{"compound": "Zn4SeSTe2", "space_group": "#82", "method": "SevenNet-l3i5 (machine-learned potential)", "average volume per atom [Å3/atom]": 25}
{"compound": "tetragonal strontium hafnate", "space_group": "#140", "system": "+1.5% [110] uniaxial strain", "method": "SCAN+rVV10", "average volume per atom [Å3/atom]": 14}
{"compound": "A15 Ta3Sn", "system": "(110) plane strained biaxially by +2%", "method": "DFT (r2SCAN)", "average volume per atom [Å3/atom]": 19, "observed": "unstrained Ta3Sn (Pm-3n): volume 18.36 Å³/atom (diffraction)"}
{"compound": "LiZnIn2", "space_group": "R-3m", "method": "DFT (r2SCAN)", "calculated electronic band gap [eV]": 0.0}
{"compound": "TlCu3Se2", "space_group": "C2/m", "system": "-1.5% biaxial strain in the (001) plane", "method": "hybrid DFT (HSE06)", "average volume per atom [Å3/atom]": 20}
{"compound": "Mn2Fe5In", "space_group": "#139", "method": "PBEsol+SOC", "net magnetization [μ_B/atom]": 1.5}
{"compound": "Mg2Sc2Pt3", "space_group": "#166", "method": "LAK", "density of states within about 0.2 eV of the Fermi energy [states/eV per atom]": 0.519}
{"compound": "H4NiO2F2", "space_group": "#12", "method": "rev-vdW-DF2", "calculated electronic band gap [eV]": 1.3}